Computed values

monoclinic NiSi2P3 (Cm), Cm order by MACE-MPA-0 (machine-learned potential) -> transverse speed of sound in a polycrystal 3.180 km/s, elastic Debye temperature 411.8 K
trigonal HfZrFe4 (P-3m1) by r2SCAN -> transverse speed of sound in a polycrystal 3.069 km/s, elastic Debye temperature 413.3 K
hexagonal TiPdSi (P-62m) by HSE06 -> transverse speed of sound in a polycrystal 3.429 km/s, elastic Debye temperature 466.5 K
rhombohedral InB6As7 (R3) by PBEsol -> transverse speed of sound in a polycrystal 4.173 km/s, elastic Debye temperature 552.5 K
Cr7Ga (I4/mmm) by PBEsol (remark: doubtful) -> transverse speed of sound in a polycrystal 3.833 km/s, elastic Debye temperature 554.0 K
Ti6PdSn (P-3) by PET-OMat-S (machine-learned potential) -> transverse speed of sound in a polycrystal 2.918 km/s, elastic Debye temperature 377.2 K
orthorhombic InSbTe2 (Imma) by PET-OMAD-S (machine-learned potential) -> transverse speed of sound in a polycrystal 1.628 km/s, elastic Debye temperature 174.6 K
HfPdFeGa (I-4m2) by PBEsol -> transverse speed of sound in a polycrystal 2.140 km/s, elastic Debye temperature 292.6 K
orthorhombic NaAg3HfS4 (Ima2) by PET-MAD-S 1.6 (machine-learned potential) -> transverse speed of sound in a polycrystal 1.548 km/s, elastic Debye temperature 177.9 K
tetragonal Nb3Fe2Au (P4/mmm) by PBEsol -> transverse speed of sound in a polycrystal 2.483 km/s, elastic Debye temperature 338.3 K
trigonal Nb2Co4Al3 (P-3m1) by PBEsol -> transverse speed of sound in a polycrystal 2.701 km/s, elastic Debye temperature 385.4 K
monoclinic Sr2AuSbO6 (C2/m), on the lattice of Sr2AuBiO6 by PBEsol -> transverse speed of sound in a polycrystal 2.362 km/s, elastic Debye temperature 319.0 K
tetragonal AlGaSSe2 (P4_3) by PET-OMat-S (machine-learned potential) -> transverse speed of sound in a polycrystal 2.344 km/s, elastic Debye temperature 252.8 K
tetragonal Co2MnGa (P4/mmm), started as P4/mmm (form 1) by r2SCAN -> transverse speed of sound in a polycrystal 3.314 km/s, elastic Debye temperature 482.4 K; vs experimental value: Co2MnGa (L21 full Heusler, Fm-3m): Debye temperature 360 K (single crystal, calorimetric, specific heat)
monoclinic Ag2Sb2MnSe6 (C2), C2 order with 44% unlike pairs by MACE-MPA-0 (machine-learned potential) -> transverse speed of sound in a polycrystal 1.525 km/s, elastic Debye temperature 174.9 K
triclinic GaVSe4 (P1) by PET-OMat-S (machine-learned potential) -> transverse speed of sound in a polycrystal 1.953 km/s, elastic Debye temperature 233.3 K
monoclinic Ag2B2S2TeSe (C2) by PBEsol -> transverse speed of sound in a polycrystal 2.176 km/s, elastic Debye temperature 278.4 K
rhombohedral CaCoNi3O8 (R-3m) by PBEsol -> transverse speed of sound in a polycrystal 3.179 km/s, elastic Debye temperature 471.2 K
tetragonal Ru2Co3PtAl6 (P4/mmm) by r2SCAN -> transverse speed of sound in a polycrystal 3.743 km/s, elastic Debye temperature 533.0 K
orthorhombic HgZn2Te3 (Imm2) by PBEsol -> transverse speed of sound in a polycrystal 1.749 km/s, elastic Debye temperature 187.6 K
Cs2NiCl5 (P4/mmm) by r2SCAN -> transverse speed of sound in a polycrystal 1.676 km/s, elastic Debye temperature 173.2 K
rhombohedral InSiP (R3m) by PBEsol -> transverse speed of sound in a polycrystal 3.093 km/s, elastic Debye temperature 358.1 K
triclinic Ti2Nb4Ni9 (P-1) by PBEsol -> transverse speed of sound in a polycrystal 2.560 km/s, elastic Debye temperature 366.4 K
hexagonal Mn3ZnC2 (P6_3/mmc), spins ferromagnetic by PBEsol -> transverse speed of sound in a polycrystal 3.778 km/s, elastic Debye temperature 583.3 K
ZrRhPdPt (Pmmm) by PBEsol -> transverse speed of sound in a polycrystal 2.878 km/s, elastic Debye temperature 383.9 K
orthorhombic TlKS (Pnma) by r2SCAN -> transverse speed of sound in a polycrystal 1.223 km/s, elastic Debye temperature 130.2 K
monoclinic HfSiGe2O8 (C2/m) by r2SCAN -> transverse speed of sound in a polycrystal 4.590 km/s, elastic Debye temperature 713.8 K
monoclinic Cd3Zn4Te7 (Cm) by r2SCAN -> transverse speed of sound in a polycrystal 1.855 km/s, elastic Debye temperature 196.1 K
rhombohedral Fe6IrSi (R-3m), on the lattice of Fe6IrGa by r2SCAN -> transverse speed of sound in a polycrystal 2.481 km/s, elastic Debye temperature 357.2 K
NaLiCuF6 (P-31c) by SevenNet-0 (machine-learned potential) -> transverse speed of sound in a polycrystal 2.095 km/s, elastic Debye temperature 302.2 K
orthorhombic BaSrMg2Ag2 (Cmmm) by PET-MAD-S 1.6 (machine-learned potential) -> transverse speed of sound in a polycrystal 1.786 km/s, elastic Debye temperature 191.5 K
triclinic La4InGa3O12 (P-1) by PBEsol -> transverse speed of sound in a polycrystal 3.151 km/s, elastic Debye temperature 454.2 K